DFT results

We ran BEEF-vdW on CaI₂ in #164 and found that its calculated band-gap energy is 3.81 eV. As measured, CaI2 (P-3m1) has a band gap of 6.0 eV.
We ran RPBE on ErPO₄ in #141 and found that its volume per atom is 12.4 Å3/atom. In the lab, ErPO4 (I41/amd) shows a volume of 11.73 Å³/atom (diffraction).
When PbFeO(BO3) in Pnma is calculated with HSE06, corrected for spin-orbit coupling, the heat of formation is -1.83 eV per atom.
When Y3Fe5O12 in Ia-3d is calculated with r2SCAN+D3, the modulus of elasticity in shear (isotropic) is 75.9 GPa, the Young's modulus of a randomly oriented polycrystal is 198 GPa, the ν_iso is 0.304, the stiffness matrix element C11 is 272 GPa, the stiffness matrix element C12 is 116 GPa and the stiffness matrix element C13 is 116 GPa. As measured, it has a shear modulus of 78.33 GPa (garnet, cubic, 293 K, Hill average of single-crystal constants, ultrasonic pulse), a Young's modulus of 201.7 GPa (garnet, 296 K, Hill average of single-crystal stiffnesses), a Poisson's ratio of 0.29, a C11 of 268 GPa (298 K, ultrasonic velocities) and a C12 of 107.7 GPa (garnet, single crystal, 300 K).
When Tl₂Te₃ in #9 is calculated with revPBE, the length of lattice vector a is 12.410 Å, the b-axis length is 7.059 Å, the lattice constant c is 10.624 Å and the beta is 119.87 °.
When TiRh₃ in #221 is calculated with HSE06+D3, the Debye temperature θD is 553 K. Experiment gives it a Debye temperature of 526 K (calorimetric).
We ran rev-vdW-DF2 on Bi₃O₄Cl in #15 and found that its volume per atom is 18.8 Å3/atom. Measurements on it find a volume of 18.66 Å³/atom (293 K, diffraction).
We ran r2SCAN meta-GGA on Ag₂MoI₄O₁₄ in #15 and found that its volume per atom is 14.7 Å3/atom. Measurements on Ag2MoI4O14 (C2/c) find a volume of 14.80 Å³/atom (293 K, diffraction).
We ran r2SCAN+D3 on perovskite KMgF3 in Pm-3m (remark: of the electrons alone, at long wavelengths) and found that its refractive index n is 1.43 and its birefringence is 0.000. Experimentally, it has a refractive index of 1.392 (at 589 nm).
When GdScS₃ in #62 is calculated with r2SCAN+rVV10, the volume per atom is 21.3 Å3/atom. Measurements on it find a volume of 21.24 Å³/atom (diffraction).
When tolbachite (CuCl₂) is calculated with SCAN, the heat of formation is -0.77 eV per atom. As measured, CuCl2 (C2/m) has a formation enthalpy of -220.1 kJ/mol (298 K).
When Ni₂SiO₄ spinel is calculated with r2SCAN meta-GGA, the stiffness matrix element C33 is 380 GPa, the stiffness matrix element C44 is 105 GPa and the stiffness matrix element C66 is 105 GPa. Experimentally, it has a C44 of 106 GPa (spinel, single crystal, 298 K).
We ran HSE06+D3 on thortveitite-type Mn₂P₂O₇ in #12 (remark: D3 may have made this false; in its own antiferromagnetic order) and found that its magnetization M is 0.00 μB/atom.
We ran HSE06+D3 on EuIn₂As₂ in #194 and found that its calculated direct gap Eg^dir is 0.06 eV. In the lab, EuIn2As2 (P63/mmc) shows a band gap of 0.1 eV (doped, infrared interband onset).
We ran MS2 on La3CuO2S3 in Pnma and found that its volume per atom is 18.9 Å3/atom. As measured, it has a volume of 19.20 Å³/atom (diffraction).
We ran optB88-vdW on Ru₂Si₃ in #60 and found that its volume per atom is 14.1 Å3/atom. In the lab, it shows a volume of 13.45 Å³/atom (diffraction).